First-principles data

At the DFT-r2SCAN level, YSb$_{2}$ (P4/nmm, tetragonal) shows a formation enthalpy of -0.79 eV/atom.
According to SevenNet-0 (machine-learned potential), CoCuSn$_{6}$ (R$\bar{3}$, rhombohedral) has a formation enthalpy of -0.02 eV/atom.
According to DFT-HSE06, Ga$_{4}$Al$_{2}$PSb$_{5}$ (P3m1, trigonal) (+2.25% uniaxial strain along [1-100], other dimensions held) has a computed minimum direct band gap of 0.283 eV.
At the PET-MAD-S 1.6 (machine-learned potential) level, SrZnSn$_{2}$ (Cmcm, orthorhombic) shows a volume of 27.4 Å³ per atom.
In experiments on CuI (F-43m), the band gap is 2.95 eV (298 K). At the PBE0 level, gamma-copper iodide (F$\bar{4}$3m, cubic) shows a computed VBM–CBM gap of 2.74 eV.
According to rVV10, C$_{4}$H$_{10}$Se (P2$_{1}$, monoclinic) (at 2 GPa) has a frequency of the lowest Γ-point optical mode (negative values denote imaginary frequencies) of 44.81 1/cm.
At the evGW0@r²SCAN level, ordered Rb$_{0.5}$Li$_{0.5}$AgSe (C2/m, monoclinic) shows a computed VBM–CBM gap of 3.73 eV.
According to MACE-MPA-0 (machine-learned potential), GaBP$_{2}$ (P$\bar{4}$m2, tetragonal) (remark: without LO-TO splitting) has a highest optical phonon frequency at Γ of 493 1/cm.
At the r²SCAN+rVV10 level, ZrSnSe$_{4}$ (P2/m, monoclinic) shows a D(E) averaged from about 0.2 eV below to about 0.2 eV above E$_{F}$ of 0.171 states/eV per atom.
According to WC, Co$_{6}$TiSi$_{4}$ (P$\bar{6}$m2, hexagonal) (at 2 GPa) has a D(E) averaged from about 0.4 eV below to about 0.4 eV above E$_{F}$ of 0.739 states/eV per atom.
At the PBE0-1/3 level, Au4ZrS4 (I-42m) shows a computed VBM–CBM gap of 1.98 eV.
Experimentally, Sr2TiO4 (I4/mmm) has an optical gap of 3.46 eV (from a Tauc plot for an indirect gap, at an unstated temperature, by diffuse reflectance, on a powder). At the B3PW91 level, K2NiF4-type strontium orthotitanate shows a computed VBM–CBM gap of 3.79 eV.
At the DFT-r2SCAN level, La$_{2}$Cu$_{2}$O$_{5}$ (Pbam, orthorhombic) (+1.2% biaxial strain in the (001) plane) shows a D(E) averaged from about 0.4 eV below to about 0.4 eV above E$_{F}$ of 0.240 states/eV per atom, an energy difference ΔE with respect to the unstrained lattice of 2.696 meV/atom and an average in-plane stress (tensile positive) of 2.773 GPa.
According to r²SCAN+SOC, VMnIrRh (Pmmm, orthorhombic) (+4.5% biaxial strain in the (001) plane) (remark: doubtful) has a net magnetic moment μ of 0.47 μ_B/atom.
At the DFT-HSE06 level, NiAgSn$_{2}$ (P2$_{1}$/m, monoclinic) (-4.5% uniaxial strain along [010], other dimensions held) shows a D(E) averaged from about 0.2 eV below to about 0.2 eV above E$_{F}$ of 0.270 states/eV per atom, an energy difference ΔE with respect to the unstrained lattice of 14.59 meV/atom and a uniaxial stress (+ tensile, − compressive) of -5.269 GPa.
At the PET-OMat-S (machine-learned potential) level, Fe$_{2}$Pt$_{2}$Ni$_{7}$ (C2/m, monoclinic) (remark: without LO-TO splitting) shows a highest optical phonon frequency at Γ of 265 1/cm.
According to DFT-HSE06, Rh$_{7}$Ag (Fm$\bar{3}$m, cubic) (remark: without LO-TO splitting) has a highest optical phonon frequency at Γ of 261 1/cm.
At the DFT-r2SCAN level, ordered Sn$_{0.125}$Ge$_{0.8125}$Si$_{0.0625}$ (P3m1, trigonal) shows a cell parameter a of 4.074 angstrom, a lattice parameter c of 26.81 angstrom, a volumetric mass density of 5.212 g/cm^3, an average nearest-neighbor distance of 2.472 angstrom, a shortest Si nearest-neighbour distance of 2.428 angstrom and a longest Si–neighbour distance in the first coordination sphere of 2.469 angstrom.
At the TASK level, CO$_{2}$ (carbon dioxide) (P6$_{2}$22, hexagonal) shows a conduction-band effective mass of 1.21 m₀.
At the WC level, Ba$_{2}$CaAs$_{2}$ (Ibam, orthorhombic) shows a computed minimum direct band gap of 0.807 eV.
According to PET-OMat-S (machine-learned potential), Y$_{2}$CoNi$_{4}$Si$_{3}$ (P$\bar{4}$m2, tetragonal) (at 2 GPa) has a volume of 14.6 Å³ per atom.
According to DFT-PBEsol, Fe$_{2}$Al (P$\bar{3}$m1, trigonal) (remark: without LO-TO splitting) has a highest optical phonon frequency at Γ of 339 1/cm.
In experiments on unstrained Cr (Im-3m), the band gap is 0 eV (a metal, no gap). At the DFT (LDA) level, bcc chromium metal (+4.5% shear strain between [001] and [110]) shows a computed VBM–CBM gap of 0.00 eV.
At the PBEsol+SOC level, FeCo$_{3}$B$_{4}$ (Pm, monoclinic) (-2.25% uniaxial strain along [010]) shows a net magnetic moment μ of 0.11 μ_B/atom.
According to r²SCAN+rVV10, Mn$_{3}$Al (P6$_{3}$/mmc, hexagonal) (remark: not the ground state) has a computed VBM–CBM gap of 0.00 eV.
According to TM, Ga$_{2}$AlPS$_{3}$ (Cm, monoclinic) has a volume of 21.0 Å³ per atom.
Experiment gives LiBr (Fm-3m) a volume of 20.81 Å³/atom (diffraction). At the DFT (LDA) level, B2 lithium bromide shows a volume of 19.9 Å³ per atom.
According to PET-OMat-S (machine-learned potential), ordered CdS$_{0.6}$Se$_{0.4}$ (Immm, orthorhombic) (+2.25% shear strain between [001] and [100]) has an energy difference ΔE with respect to the unstrained lattice of 1.222 meV/atom and a σ$_{shear}$ of 0.780 GPa.
At the DFT (LDA) level, YNbGe (I4/mmm, tetragonal) (remark: doubtful: it includes the strain energy of another functional's geometry) shows a formation enthalpy of -0.69 eV/atom.
At the MS2 level, Ge$_{2}$TiTe$_{4}$ (C2/m, monoclinic) (remark: doubtful: the average over energy may be far from the value at the Fermi level itself, and can even change the other way) shows a D(E) averaged from about 0.2 eV below to about 0.2 eV above E$_{F}$ of 0.239 states/eV per atom.
According to DFT-HSE06, BeSe$_{2}$ (Pa$\bar{3}$, cubic) (at 2 GPa) has a computed minimum direct band gap of 1.566 eV and a H − H(Pnnm) of -30.41 meV/atom.
According to HSE06+D3(BJ), W$_{3}$VS$_{7}$Te (P3m1, trigonal) (spins ferromagnetic) has a max. atomic spin moment m$_{s}$ of 1.121 Bohr magnetons.